Calculated properties

When FeCaN2 (space group #2) is calculated with r2SCAN, the net magnetic moment μ is 0.0 μ_B/atom.

When rock-salt NaBr is calculated with PBE, the mass density is 3.11 g/cc, the E_hull (compound itself excluded from the hull) is -1056 meV/atom and the cohesion energy is 2.81 eV per atom. As measured, it has a density of 3.2 g/cm³ (single crystal, 293 K) and a cohesive energy of 3.04 eV per atom (NaCl structure).

We ran r2SCAN on AlScC (space group #63) and found that its ΔH_f is -0.4 eV per atom.

When RbCl2 (space group #139) is calculated with r2SCAN, the computed band-gap energy is 2.8 eV.

When TiGdNaO4 (space group #62) is calculated with r2SCAN+U (remark: the magnetic order is undecided), the net magnetic moment μ is 0.0 μ_B/atom.

We ran PBE on antiperovskite Mn3CuN (space group Pm-3m) and found that its ΔH_f is -0.1 eV per atom.

We ran r2SCANh on ZnLiP (space group #216) and found that its computed smallest valence-to-conduction band separation at the same k-point is 2.71 eV, its mass density is 3.69 g/cc and its E_hull (compound itself excluded from the hull) is -133 meV/atom.

We ran r2SCAN on CoScSi (space group #189) and found that its ΔH_f is -0.7 eV per atom.

When AgVO3 (space group C2) is calculated with PBE, the volume is 27 Å³ per atom. Measurements on AgVO3 (C2/c) find a volume of 14.08 Å³/atom (diffraction).

When Ni2Co3Y (space group #191) is calculated with PBEsol, the largest atomic magnetic moment is 1.49 μB, the saturation magnetization is 0.70 T, the magnitude of the spin polarization at the Fermi level is 72 % and the ferromagnetic stabilization energy relative to the lowest competing magnetic order is 25 meV per magnetic atom.

We ran r2SCAN on FeSbSe (space group #14) and found that its net magnetic moment μ is 0.0 μ_B/atom.

We ran r2SCAN on LuW (space group Pm-3m) and found that its largest atomic magnetic moment is 1.73 μB, its saturation magnetization is 0.00 T, its magnitude of the spin polarization at the Fermi level is 0.0 % and its ferromagnetic stabilization energy relative to the lowest competing magnetic order is -118 meV per magnetic atom.

We ran r2SCAN+rVV10 on alpha-MnO2H and found that its shear modulus of elasticity is 59 GPa and its elastic modulus is 148 GPa.

We ran r2SCAN+U on Rb2TiO3 (space group C2/m) (no spin) and found that its ΔH_f is -2.5 eV per atom.

We ran r2SCAN on FeNiLiF6 (space group #102) and found that its net magnetic moment μ is 0.3 μ_B/atom.

When InSr2F7 (space group #39) is calculated with r2SCAN, the volume is 14 Å³ per atom. In experiments on InSr2F7 (P21/c), the volume is 13.81 Å³/atom (diffraction).

When HoOI (space group P4/nmm) is calculated with HSE06 (remark: 4f levels left out), the computed band-gap energy is 4.4 eV.

When Bi2Ir (space group #14) is calculated with r2SCAN+rVV10, the computed band-gap energy is 0.0 eV. Measurements on it find a band gap of 0 eV (monoclinic, a metal, no gap).

When Sr2CuBS4 (space group Fddd) is calculated with PBE, the mass density is 3.70 g/cc and the cohesion energy is 4.31 eV per atom.

We ran r2SCAN on RuTlO3 (space group #148) and found that its computed band-gap energy is 0.7 eV.

We ran PBE on NiSiS (space group P213) and found that its ΔH_f is -0.4 eV per atom.

We ran r2SCAN+U on Co3Li4O7 (space group #1) and found that its ΔH_f is -1.6 eV per atom.

When ZnNaP (space group #129) is calculated with HSE06, the computed band-gap energy is 1.8 eV.

When KCl3 (space group #49) is calculated with HSE06, the computed band-gap energy is 3.1 eV.